DFT (LDA) predicts that the AgBS2 (001) surface (P2_1) (d_slab = 14.2 Å) has a calculated VBM–CBM gap of 1.2 eV.

LDA (VWN) predicts that CoVMn2Mo2 (C2/m) (remark: doubtful: it includes the strain energy of another functional's geometry) has a ΔE_mix vs. R-3m Mo2Mn3Co and R-3m Mo2V3Co of -36.89 meV/atom.

SevenNet-l3i5 (machine-learned potential) gives NiCoIr2Zr2Hf2 (P-4m2) a cell volume per atom of 17 Å3/atom.

PET-OMat-S (machine-learned potential) predicts that KZnP (P-6m2) has a formation enthalpy of -0.5 eV per atom.

r²SCAN+D3(BJ) predicts that the AlGaCu (100) surface (P4/nmm) (d_slab = 16.3 Å) has a density of states N(E) averaged over approximately EF ± 0.2 eV of 0.313 states/eV per atom.

DFT-r2SCAN gives Zn_Al (next to 3 As and 1 Sb) in Al2In5As4Sb3 (Cm) (substitution level 1/6) a substitution energy of 0.6 eV.

mBEEF predicts that a sheet of HfSe3 (P21/m) (2 layers) has an electron affinity χ of 5.0 eV.

DFT-PBEsol predicts that the Cu5Co2 (100) surface (Immm) (d_slab = 6.1 Å) has a surface energy per unit area of 2.1 J/m^2.

N12 predicts that FeHf5Sb2 (C2/c) has a density of states N(E) averaged over approximately EF ± 0.4 eV of 0.992 states/eV per atom.

DFT-PBEsol predicts that Fe_Mn in Cu2NiMn (I4/mmm) (substitution level 1/9) has a density of states N(E) averaged over approximately EF ± 0.4 eV of 0.512 states/eV per atom, a spin polarization near the Fermi level of -13.03 %, a net magnetic moment of the simulation cell (spin only) of 36.27 μ_B and a highest spin moment of any atom of 3.428 μ_B.

TM gives the NiRhLaP2 (100) surface (P4/nmm) (d_slab = 12.2 Å) (remark: doubtful: it includes the strain energy of another functional's geometry) a surface energy per unit area of 1.5 J/m^2.

DFT-r2SCAN predicts that wurtz-stannite MnCu2SiS4 has a unit-cell edge length a of 7.492 Å, a length of lattice vector b of 6.377 Å and a unit-cell edge length c of 6.161 Å. In the lab, it shows a = 7.543, b = 6.446, c = 6.193 Å (single crystal, 293 K, single-crystal X-ray diffraction, on the paper's own axes).

SCAN+rVV10 gives Ga5BAs6 (Pm) a median energy of optical excitations of 4.204 eV.

BLYP+D3(BJ) predicts that the (110) surface of LaBrI2 (P21/m) (11.6 Å film) has an electron affinity χ of 3.9 eV.

WC predicts that the Ba2NH (11-20) surface (P-3m1) (d_slab = 5.8 Å) has a calculated direct band gap of 0.870 eV.

PBE0 gives Ru_Ta (site 2 of 2) in orthorhombic Ta3N5 (substitution level 1/18) a calculated widest gap in the density of states around EF of 2.137 eV, a calculated HOMO-LUMO energy gap ΔEHL of 2.137 eV, a net magnetic moment of the simulation cell (spin only) of 3 μ_B and a highest spin moment of any atom of 1.668 μ_B.

MS-B86bl predicts that the Cu2BaSe2 (11-20) surface (P-3m1) (d_slab = 8.3 Å) has an electron affinity χ of 2.1 eV.

BEEF-vdW gives W_Hf (14-fold site) in Hf4O (C2/c) (substitution level 1/24) a density of states N(E) averaged over approximately EF ± 0.4 eV of 0.636 states/eV per atom.

PBEsol+DMFT predicts that Cd2ZnCo6Si3 (Cmmm) has a calculated VBM–CBM gap of 0.0 eV.

r²SCAN-L predicts that cubic perovskite CaRbH3 has a conduction-band effective mass of 0.53 m_e.

AM05 predicts that SnMnCuSe4 (Imma) has a density of states N(E) averaged over approximately EF ± 0.4 eV of 0.380 states/eV per atom, a spin polarization near the Fermi level of -4.14 % and a highest spin moment of any atom of 3.059 μ_B.

DFT (LDA) gives the In2Ag2Au3 (110) surface (C2/m) (d_slab = 7.6 Å) a density of states N(E) averaged over approximately EF ± 0.2 eV of 0.316 states/eV per atom.

HISS gives SnPdAgZr (F-43m) a cell volume per atom of 18 Å3/atom.

DFT-r2SCAN gives InCo3 (Pm-3m) a calculated VBM–CBM gap of 0.0 eV.

DFT-r2SCAN predicts that the (001) surface of Ti2VC2 (C2/m) (5.5 Å film) has a density of states N(E) averaged over approximately EF ± 0.2 eV of 0.824 states/eV per atom.

HISS predicts that HgCaBr2 (R-3m) (remark: doubtful) has a conduction-band effective mass of 0.47 m_e.

DFT-r2SCAN predicts that V_Hf^× (site 2 of 3) in W3Ti2Hf3C4 (P3m1) (pure-element reservoirs, 48-atom supercell) has a formation energy of 4.5 eV.

DFT-PBEsol predicts that Zn4CuCa2Ge3 (P-4m2) has a density of states N(E) averaged over approximately EF ± 0.4 eV of 0.263 states/eV per atom.

rMS-RPBEl gives ZnPtHfMg (F-43m) a density of states N(E) averaged over approximately EF ± 0.4 eV of 0.408 states/eV per atom.

DFT-PBEsol gives the NiScMg (001) surface (Cmcm) (d_slab = 3.8 Å) a surface energy per unit area of 1.4 J/m^2.

rVV10 predicts that TaSe2 (C2/m) has a density of states N(E) averaged over approximately EF ± 0.4 eV of 0.517 states/eV per atom.

DFT-PBEsol predicts that a (010) film of Al2Si2O7 (about 12 Å thick (on the ordered crystal's own axes), with In for the outermost Al) has an electron affinity χ of 3.4 eV.